Simulation summary

Cu2ZnSnSe3Te [Cm]
functional: rev-vdW-DF2
electronic DOS in a window of about ±0.4 eV centered on the Fermi energy: 0.164 states/eV per atom

Cd3ZnS2Te2 [Pm], As substituting for S (next to 4 Cd), 1 in 8
functional: r²SCAN
lattice parameter along the a axis: 6.147 Å
cell length b: 4.312 Å
unit cell dimension c: 8.605 Å
average of the 4 shortest interatomic distances from the doping site: 2.577 Å
ΔV/V (per-atom volumes): 0.603 %

Zr2Co2Sn, (100) slab, slab thickness of about 11 Å, indexed in the ordered cell, Co atoms nearest the surface replaced with Fe
functional: r²SCAN
electronic DOS in a window of about ±0.2 eV centered on the Fermi energy: 0.611 states/eV per atom
spin polarisation near the Fermi level: 16.28 %
largest local magnetic moment (spin contribution): 2.871 μ_B

RbMgAgTe2(1 0 0) slab [I-4m2], 11.2 Å thick layer
functional: DFT-LDA
CBM depth below vacuum: 3.4 eV

Nb2SnC [Cmcm]
functional: GGA-PBEsol
atomic volume: 16 Å^3/atom

Ag3GeS4(0 1 0) slab [Pmn2_1], 13.6 Å thick layer
functional: HSE
vacuum work function: 6.4 eV

A15 Mo3Al [Pm-3n], Zr substituting for Al, 1 in 8
functional: DFT-LDA
remark: doubtful: it includes the strain energy of another functional's geometry
energy of substitution: 1.9 eV

Yb2SnGe2 [P4/mbm], neutral Ge antisite on the Sn site, 30-atom simulation cell
functional: HISS
remark: doubtful
electronic DOS in a window of about ±0.4 eV centered on the Fermi energy: 0.319 states/eV per atom

MnCo5Al4 [P4/mmm], neutral Co-site vacancy (site 1 of 3), 40-atom simulation cell
functional: vdW-DF2
electronic DOS in a window of about ±0.4 eV centered on the Fermi energy: 0.573 states/eV per atom
spin polarisation near the Fermi level: 36.31 %
cell spin magnetic moment: 18.33 μ_B
largest local magnetic moment (spin contribution): 2.788 μ_B

Ag2BiSbSe4(1 1 0) slab [Imma], 5.7 Å thick layer
functional: GGA-PBEsol
surface energy per unit area: 0.2 J/m2

In5Sn3 [P4/mmm]
functional: PET-OMat-S (machine-learned potential)
remark: doubtful: it relaxed to a cell whose proportions differ from the given one's by over 8%
elastic stiffness constant C11: 51.46 GPa
elastic stiffness constant C12: 33.77 GPa
elastic stiffness constant C13: 35.77 GPa
elastic stiffness constant C33: 43.16 GPa
elastic stiffness constant C44: 7.13 GPa

Pb4SnS5(0 1 0) slab [C2/m], 4.1 Å thick layer
functional: HSE
calculated E_gap: 2.3 eV
observed: bulk Pb0.8Sn0.2S (alloy, Pnma): band gap 1.22 eV (295 K, diffuse reflectance)

Ca6Zn5Sn [Immm]
functional: AM05
electronic DOS in a window of about ±0.4 eV centered on the Fermi energy: 0.542 states/eV per atom

MnVSn2Se8 [P-1]
functional: HSE
remark: not the ground state
total magnetic moment per atom: 0.4 μB per atom

Sn2OFBr [Cmme]
functional: r2SCAN+D3(BJ)-ATM
formation energy from the elements: -1.6 eV per atom

AgCd2GaSe4 [Cm]
functional: r2SCAN+D4
remark: doubtful: it includes the strain energy of another functional's geometry
formation energy from the elements: -0.6 eV per atom